DFT results

crystal & symmetry & case & functional & result & measured \\
\hline
LiBeAs & P6$_3$/mmc, no. 194 & - & r²SCAN+rVV10 & magnetic moment 0.00 μB per atom & - \\
Bi$_2$O$_3$ (bismuth oxide) & Pnma, no. 62 & - & DFT (PBE) & volume 15.8 Å³ per atom & Bi2O3 (P-421c): volume 16.91 Å³/atom (diffraction) \\
LaCoO$_3$ (lanthanum cobaltite) & P$\bar{1}$, no. 2 & - & DFT (r2SCAN) & formation energy -2.56 eV per atom & LaCoO3 (R-3c): formation enthalpy -1232 kJ/mol (powder, 298.15 K, acid solution calorimetry) \\
CsTeF$_7$ & R3, no. 146 & - & DFT (r2SCAN) & density 4.28 g/cm³; energy above competing phases -49 meV/atom; cohesive energy 3.40 eV/atom & - \\
Mg$_2$Ru$_5$Sn$_3$ & R$\bar{3}$m, no. 166 & - & DFT (r2SCAN) & magnetic moment 0.00 μB per atom & - \\
MnBr$_2$ (manganese(II) bromide) & P$\bar{3}$m1, no. 164 & double counting: following, kelvin: 600 & PBEsol+DMFT at 600 K, paramagnetic & gap of the paramagnet by DMFT 4.4 eV; paramagnet's largest lasting local moment along one axis by DMFT 4.9 μB; largest instantaneous local moment along one axis by DMFT 4.87 μB & MnBr2 (P-3m1): band gap 5.1 eV (film, 2 layers, 1.7 K, scanning tunnelling spectroscopy) \\
LiYTiO$_4$ & P4/nmm, no. 129 & - & hybrid DFT (HSE06) & computed band gap 3.98 eV & - \\
CaMn(BO3)2 & R-3 & - & r²SCAN+U & largest atomic moment 2.66 μB; magnetisation 0.00 T; lead of parallel spins over the best other order -1 meV per magnetic atom & - \\
LaPt$_4$B$_4$ & P4$_2$/n, no. 86 & - & DFT (r2SCAN) & volume 13.8 Å³ per atom & - \\
RuB2P6 & P1 & - & hybrid DFT (HSE06) & computed least direct gap 2.06 eV & - \\
Sr$_2$RhNbO$_6$ & P2$_1$/m, no. 11 & - & hybrid DFT (HSE06) & computed band gap 2.30 eV & - \\
Cu$_2$GaAlSe$_4$ & I$\bar{4}$, no. 82 & - & DD-r²SCANH with spin-orbit coupling & computed band gap 1.84 eV & CuAl0.5Ga0.5Se2 (alloy): band gap 2.21 eV (single crystal, 10 K, from A exciton series, wavelength-modulated reflectivity) \\